Calculated properties

HSE06 hybrid DFT run on KNO3 [R3m] finished: calculated energy band gap = 5.19 eV
r2SCAN with spin-orbit coupling run on α-AgGaO2 [R-3m], temperature: 300, doping: 20 finished: electron conductivity effective mass m*c (n = 10²⁰ cm⁻³, T = 300 K) = 0.40 m₀, peak thermoelectric power factor (PF) for electrons at room temperature with a constant relaxation time of 10 fs = 2.6 μW/(cm K²), n-type PF_max (best axis, 300 K, τ = 10 fs) = 3.9 μW/(cm K²), transport effective mass of holes for p = 10²⁰ cm⁻³ at room temperature = 1.02 m₀, maximum p-type power factor at room temperature (τ = 10 fs) = 44.6 μW/(cm K²), doping-optimized p-type power factor along the most favorable axis at room temperature for a 10 fs scattering time = 47.8 μW/(cm K²)
rev-vdW-DF2 run on BaPdBr6 [R-3] finished: calculated direct gap Eg^dir = 0.79 eV
r2SCAN, for one domain at 0 K run on Na3AsS3 [P213] finished: absolute c-axis piezoelectric strain coefficient d33 = 0.0 pC/N
r2SCAN meta-GGA run on SrPH [R3m] finished: net spin moment = 0.00 μB/atom
r2SCAN meta-GGA run on ThBi2 [P4/nmm] finished: average volume per atom = 32.2 Å3/atom [experiment: volume 31.27 Å³/atom (diffraction)]
r2SCAN, of the electrons alone, at long wavelengths run on GePoO4 [I41/a] finished: refractive index = 2.371, linear birefringence = 0.016
HSE06 hybrid DFT run on K2LuScS4 [P2/c] finished: calculated direct gap Eg^dir = 3.04 eV, crystal density = 3.69 g/cc, ΔE vs. competing phases = 4 meV per atom
r2SCAN+rVV10 run on S3O8 [P1] finished: average volume per atom = 15.4 Å3/atom
r2SCAN meta-GGA run on BiSbO2I2 [Cm] finished: average volume per atom = 26.1 Å3/atom
DFT (PBEsol) run on PrPd4Ag5 [P4/mmm] finished: electron-phonon resistivity at 300 K = 9.1 micro-ohm cm
r2SCAN, from the optical spectrum run on LiPtSb [P63mc] finished: free-carrier plasma energy = 6.01 eV
r2SCAN meta-GGA run on CrSbS3 [Pnma] finished: conduction-band density of states effective mass = 1.41 m₀, smallest principal value of the conduction-band effective mass tensor = 0.71 m₀, largest principal value of the conduction-band effective mass tensor = 2.93 m₀, energy separation to the next conduction band at the CBM = 0.00 eV, DOS effective mass md* for holes = 0.60 m₀, smallest principal effective mass of holes = 0.62 m₀
r2SCAN meta-GGA run on Cr2Ti2CN3 [Imm2] finished: crystal density = 5.65 g/cc, E_coh per atom = 5.94 eV/atom, DOS(EF) = 0.177 per eV per atom
r2SCAN+rVV10, from the optical spectrum run on KCu2Hg4 [P4/mmm] finished: free-carrier plasma energy = 6.76 eV
HSE06 hybrid DFT run on TlTaF6 [R-3] finished: calculated energy band gap = 6.90 eV